crystal, space group, system, functional, remark, result, measured
AgIn3, I4/mmm, -, DFT (PBEsol), -, theoretical band gap 0.00 eV, -
GeSiC, "P3m1, #156", -, DFT (PBEsol), -, Fermi-level density of states 0.195 states/eV per atom, -
ordered Cd0.5Mg0.5S0.5Se0.5, "Pmm2, #25", -, r2SCAN meta-GGA, -, Debye temperature from elastic constants 237.4 K, -
MoTaS3Se, P3m1, -, PBE+D3(BJ), -, ρ_calc 6.720 g cm⁻³; average nearest-neighbour interatomic distance 2.454 Å; lattice parameter a 3.259 Å; c-axis length 12.14 Å; mean bond length between the Ta site and its 6 nearest neighbours 2.457 Å, -
MgZn2O3, P-3m1, -, PBE+D3(BJ), doubtful: it includes the strain energy of another functional's geometry, ΔE relative to the C2/m ordered structure (50% unlike pairs) 1.849 meV per atom, -
HfPtS4, "P2/m, #10", -, PBE+D3(BJ), -, volume per atom 19.8 Å^3/atom, -
fcc nickel, -, -, DFT-LDA, -, bulk modulus B_0 259 GPa, "bulk modulus = 176 GPa (polycrystal, annealed, commercial purity)"
MoReSe4, "P-6m2, #187", -, PET-OMAD-S (machine-learned potential), doubtful: it includes the strain energy of another functional's geometry, formation enthalpy -0.42 eV/atom, -
CuF2, -, sheet, DFT (PBEsol), -, maximum spin magnetic moment on a single atom 0.704 μ_B, -
rock salt lanthanum arsenide, "Fm-3m, #225", under 4 GPa, DFT (PBEsol), without LO-TO splitting, ω_max(Γ) 145 cm^-1, -
ordered LuGa0.5Al0.5O3, "Cm, #8", -, LAK, doubtful, harmonic average of the effective mass of holes over crystal directions 1.775 m0, -
ScInO3, "R3c, #161", -, DFT (PBEsol), -, theoretical E_g^dir 2.818 eV, -
InGaP2, Cm, +1.5% uniaxial strain along [100], GFN1-xTB (tight binding), -, E(ε) − E(0) 1.470 meV per atom; uniaxial stress (tension positive) 1.314 GPa, -
Hg2O, Pn-3m, -, DFT (PBEsol), doubtful, density of electronic states g(E) within roughly 0.2 eV on either side of the Fermi level 0.229 states/eV per atom, -
ordered WS1.25Se0.75, "P3m1, #156", -3% biaxial strain parallel to (0001), GFN1-xTB (tight binding), -, E(ε) − E(0) 23.81 meV per atom; average of the two in-plane principal stresses (tension taken as positive) -7.610 GPa, -
AgBiCl4, -, "sheet, +4% uniaxial strain along a shortest lattice vector", PBE+D3, -, ionization potential (IP) 6.27 eV, -
Fe2PtPdNi4, "Pmmm, #47", -, PET-OMat-S (machine-learned potential), -, lowest optical phonon frequency at Γ (imaginary shown as negative) 100.4 cm^-1, -
Au5Ag6Al3, "P3m1, #156", -, DFT (PBE), -, theoretical band gap 0.00 eV, -
ordered Mg0.5Zn0.5O, "P4/mmm, #123", -1.5% uniaxial strain parallel to [110], DFT (PBE), -, theoretical E_g^dir 2.600 eV, "Mg0.5Zn0.5O (alloy, P63mc): band gap = 4.5 eV (film)"
Cu (copper), "Fm-3m, #225", -, DFT-LDA, -, volume per atom 11.0 Å^3/atom, volume = 11.81 Å³/atom (diffraction)
MgGeSb2, "Pna21, #33", "(001) in-plane biaxial strain of +1%, no out-of-plane cell relaxation", DFT (PBEsol), -, m_e* 0.04 m0, -
Ba2RuPbO6, "P4/mmm, #123", -, r2SCAN meta-GGA, doubtful, density of electronic states g(E) within roughly 0.2 eV on either side of the Fermi level 0.127 states/eV per atom; spin polarization near E_F -14.45 %; maximum spin magnetic moment on a single atom 1.593 μ_B, -
NbSiC2, "P3m1, #156", +2% biaxial strain parallel to (0001), DFT (PBEsol), "doubtful: the average over energy may be far from the value at the Fermi level itself, and can even change the other way", density of electronic states g(E) within roughly 0.4 eV on either side of the Fermi level 0.314 states/eV per atom, -
Ni6MoSi6, "P6/mmm, #191", -1.2% biaxial strain parallel to (0001), MACE-MPA-0 (machine-learned potential), -, volume per atom 11.5 Å^3/atom, -
NiSnC, "F-43m, #216", -, MACE-MPA-0 (machine-learned potential), without LO-TO splitting, ω_max(Γ) 249 cm^-1, -
Mo2ReS5Se, -, "2D form, uniaxial ε = -1% along the shortest lattice translation", DFT (PBEsol), -, lattice parameter a 3.112 Å; b lattice parameter 16.69 Å; average nearest-neighbour interatomic distance 2.383 Å; out-of-plane distance between the outermost atoms 3.251 Å; shortest center-to-vertex distance in the Re coordination polyhedron 2.348 Å; largest Re–ligand distance in the first coordination shell 2.520 Å, -
Ti4S7Se, P3m1, -, LAK, -, theoretical band gap 0.00 eV, -
ordered Hf0.25Zr0.25Ti0.5N, "Pmmm, #47", -, DFT (PBEsol), -, formation enthalpy -1.91 eV/atom, -
WMoSe4, Pmma, +3% biaxial strain in the (100) plane, PBE+D3(BJ), without LO-TO splitting, ω_max(Γ) 329 cm^-1, -
AlBN2, P-6m2, -, rev-vdW-DF2, -, harmonic average of the effective mass of holes over crystal directions 1.754 m0, -
HfSi2Ge3, I-4m2, -, DFT (PBEsol), -, lowest optical phonon frequency at Γ (imaginary shown as negative) -31.98 cm^-1, -
ordered Hf0.25Ti0.75N, "Cmmm, #65", -, DFT (PBEsol), -, density of electronic states g(E) within roughly 0.2 eV on either side of the Fermi level 0.400 states/eV per atom, -